Computed values

Sn3Ga4O12 [P-1, No. 2] by r²SCAN+rVV10 -> atomic volume 10.6 Å^3/atom
Hf2Mn3Ge [P63/mmc] by DFT (r2SCAN) -> atomic volume 16.1 Å^3/atom
Tc2Nb3 [P4/mmm, No. 123] by r²SCAN+rVV10 -> atomic volume 16.3 Å^3/atom
GaHf2Si [P21/m, No. 11] by DFT (r2SCAN) -> atomic volume 17.7 Å^3/atom
Ta2BaO6 [Pbam, No. 55] by hybrid DFT (HSE06) -> atomic volume 13.9 Å^3/atom
ordered Sc0.25Al0.75N [Cm, No. 8] by DFT (r2SCAN) -> atomic volume 11.3 Å^3/atom
YZr5N6 [P-3m1] by DFT (r2SCAN) -> atomic volume 12.4 Å^3/atom
InNi5La12 [Immm, No. 71], no spin by DFT (r2SCAN) -> atomic volume 29.0 Å^3/atom
Mn4OF6 [P42/nmc, No. 137] by r²SCAN+U -> atomic volume 12.0 Å^3/atom
Sr2RhNbO6 [R-3] by DFT (r2SCAN) -> atomic volume 12.5 Å^3/atom
ordered Hf0.5Zr0.5O2 [P-1, No. 2] by r²SCAN+rVV10 -> atomic volume 11.6 Å^3/atom
Cu2BeSiTe4 [I-42m] by DFT (r2SCAN) -> atomic volume 25.1 Å^3/atom
Ti10GeSb6 [P-31m, No. 162] by DFT (r2SCAN) -> atomic volume 18.3 Å^3/atom
GeVO4 [I41md] by r²SCAN+U -> atomic volume 9.6 Å^3/atom
δ-MoN [P63mc, No. 186] by DFT (r2SCAN) -> atomic volume 10.0 Å^3/atom; vs experiment: volume 10.01 Å³/atom (diffraction)
Sr3Pd4As4 [Immm] by r²SCAN+rVV10 -> atomic volume 21.4 Å^3/atom